WAlO4 in Pmmm, orthorhombic; DFT-PBEsol; volume 10 Å³/atom; vs experiment: WAlO4 (C2/m): volume 9.78 Å³/atom (diffraction)
CuAlSeTe in Cc, monoclinic; DFT-r2SCAN; volume 24 Å³/atom
BaNbRhO6 in P312, trigonal; DFT-PBEsol; volume 15 Å³/atom
Mn2CoZn in P4mm, tetragonal; MACE-MPA-0 (machine-learned potential); volume 12 Å³/atom
AlGa3Ge4O14 in P1; DFT-PBEsol; volume 12 Å³/atom
MnPd2O6 in P-31m, trigonal; r2SCAN+rVV10; volume 11 Å³/atom
Te6As7P in Pm, monoclinic; rev-vdW-DF2; volume 26 Å³/atom
BaAuO2 in C2/m, monoclinic; DFT-r2SCAN; volume 23 Å³/atom
Cu3AgGa4O8 in R-3m, rhombohedral; DFT-r2SCAN; volume 11 Å³/atom
LaYRhCu in F-43m, cubic; PET-OMAD-S (machine-learned potential); volume 21 Å³/atom
ordered Al0.5Ga0.5N in Cm, monoclinic; SevenNet-l3i5+D3(BJ) (machine-learned potential); volume 11 Å³/atom
HfTi2Sb in Cmcm, orthorhombic; r2SCAN+D3(BJ)-ATM; volume 19 Å³/atom
SnPtTe4 in P-1, triclinic; r2SCAN+rVV10; volume 29 Å³/atom
ordered In0.5Ga0.5Bi in C2/m, monoclinic; SevenNet-0 (machine-learned potential); volume 29 Å³/atom
ZrTa2NbN4 in P4mm, tetragonal; DFT-PBEsol; volume 11 Å³/atom
MgLu3Rh3Zn2 in Amm2; PET-OMAD-S (machine-learned potential); volume 18 Å³/atom